In experiments on OsP2 (Pnnm), the optical gap is 1.2 eV (at 300 K, by optical reflectance, on a polycrystal). With PBE, we obtain for a neutral P vacancy in marcasite-type OsP2 (space group Pnnm) (24-atom cell) a computed largest E$_{g}$ near the Fermi energy of 0.518 eV and a computed E$_{gap}$ (HOMO-LUMO) of 0.000 eV.

Calculations on a Pb-on-Sn substitution (PbSn) in F$_{6}$SnZn (space group Pm) (1 in 4) with PBE yield a computed largest E$_{g}$ near the Fermi energy of 1.464 eV and a computed E$_{gap}$ (HOMO-LUMO) of 0.825 eV.

Calculations on a neutral C-on-Ge antisite (site 1 of 2) in Ge2Si3C5 (space group P3m1) (40-atom cell) with HSE06 yield a computed largest E$_{g}$ near the Fermi energy of 2.492 eV and a computed E$_{gap}$ (HOMO-LUMO) of 2.492 eV.

Calculations on CdMg$_{6}$O$_{8}$Zn (space group P4/mmm) with PBE0@PBE yield a computed largest E$_{g}$ near the Fermi energy of 3.445 eV and a computed E$_{gap}$ (HOMO-LUMO) of 3.445 eV.